DFT results

formula; symmetry; system; measured; functional; cell volume per atom [Å³/atom]
NbWRu6Si4; I4/mmm; -0.5% uniaxial strain along [001]; -; HISS; 12.9
TeO3; R-3c; -1.6% uniaxial strain along [0001]; unstrained TeO3 (R-3c): volume = 11.27 Å³/atom (diffraction); PET-OMat-S (machine-learned potential); 12.1
cubic Na₃NbSe₄; I4̄3m, #217; -; -; DFT (PBEsol); 24.8
monoclinic ordered Cs₁.₅Rb₀.₅AuAs₀.₅P₀.₅; Pm, #6; -; -; r2SCAN meta-GGA; 35.3
VB2; R-3m; -; VB2 (P6/mmm): volume = 7.93 Å³/atom (295 K, diffraction); r²SCAN-L; 8.8
LiMgZrAu; F-43m; -; -; PET-MAD-S 1.6 (machine-learned potential); 18.1
rhombohedral Rb₃SbF₆; R3, #146; -; -; PBEsol+D3; 20.4
SrTiSb; I4/mmm; -0.5% biaxial strain in the (110) plane; -; MACE-MPA-0 (machine-learned potential); 27.4